Computed values

formula  symmetry  system  method  atomic volume [Å3/atom]  observed
ordered AlP0.5Sb0.5  R3m  -  LDA  24.0  -
La3AgGeS7  P63  -1% biaxial strain in the (0001) plane  r²SCAN  23.1  -
Ni2CoTiSi4  Pm  -  PET-OMat-S (machine-learned potential)  12.9  -
Sn2GeSiO8  Pm  -1.5% biaxial strain in the (001) plane  GGA-PBEsol  10.2  -
ordered Sn0.125Si0.875C  Cm  -  GGA-PBEsol  11.0  -
YTaO4 (yttrium orthotantalate)  P-4m2  -  MACE-MPA-0+D3(BJ) (machine-learned potential)  11.4  YTaO4 (P2/c): volume = 12.22 Å³/atom (diffraction)
CdCl2-type nickel dichloride  R-3m  +2% biaxial strain parallel to (0001)  r²SCAN+rVV10  20.0  unstrained NiCl2 (R-3m): volume = 20.31 Å³/atom (diffraction)
AlI (aluminum(I) iodide)  C2/m  -  LDA  30.0  -
V4MoN5  R-3m  under 8 GPa pressure  r²SCAN  8.7  -
Bi2Mg2Eu  P-3m1  +2.4% biaxial strain parallel to (0001)  GGA-PBEsol  30.9  unstrained Bi2Mg2Eu (P-3m1): volume = 30.90 Å³/atom (173 K, diffraction)
GeSiO4  Imm2  at 7.5 GPa  GGA-PBEsol  15.5  -
AlBiO3  R-3c  -  revPBE+D3(BJ)  10.8  -
Al3PAs2  P3m1  -  MACE-MPA-0 (machine-learned potential)  22.4  -
Al8Cu2Ni5Ir  Cmmm  +2% biaxial strain parallel to (001)  GGA-PBEsol  12.6  -
PbMgLi4O4  C2/m  -  MACE-MPA-0 (machine-learned potential)  12.1  -
AgInSTe  I212121  -0.75% uniaxial strain along [010]  PET-MAD-S 1.6 (machine-learned potential)  28.8  -
AlTaO4 (aluminum orthotantalate)  Cmc21  +1.5% biaxial strain parallel to (001)  GGA-PBEsol  12.0  unstrained AlTaO4 (C2/m): volume = 11.73 Å³/atom (diffraction)
SnZrMg2O6  I4/m  -  GGA-PBEsol  12.1  -
ordered W0.75Mo0.25STe  Pm  -  LDA  21.2  -
VWO4  Cmmm  -  RPBE  11.1  -
Ta2Nb4C3  C2/m  C2/m order with 44% unlike pairs  GGA-PBEsol  13.7  -
AlH3  R-3c  -  revPBE  8.8  AlH3 (Pnnm): volume = 9.52 Å³/atom (293 K, diffraction)
SnZnLi2Se4  I-4  -  GGA-PBE  25.5  SnZnLi2Se4 (Pc): volume = 24.45 Å³/atom (296 K, diffraction)
Ti4Co7Ge3Si3  R3m  -3% biaxial strain in the (0001) plane  GGA-PBEsol  11.8  -
Cu (copper)  Fm-3m  -  r²SCAN  11.5  volume = 11.81 Å³/atom (diffraction)
CrTlO2F2  P21/m  -  PBE+U  16.6  -
CrB-type nickel monoboride  -  +1.5% uniaxial deformation along [001]  GGA-PBEsol  7.9  unstrained NiB (Cmcm): volume = 8.02 Å³/atom (diffraction)
NbTi3O8  Immm  -1% biaxial strain in the (001) plane  GGA-PBEsol  10.5  -
Al2GaBiSb4  P-4m2  -  PET-OMat-S (machine-learned potential)  33.5  -
ordered Sn0.5Ge0.5  R-3m  +3% biaxial strain parallel to (0001)  GGA-PBEsol  29.9  -
AuSi2Sb2  C2/c  -  GGA-PBEsol  22.4  -
CrTiN2  R-3m  under 6 GPa pressure  GGA-PBEsol  8.7  -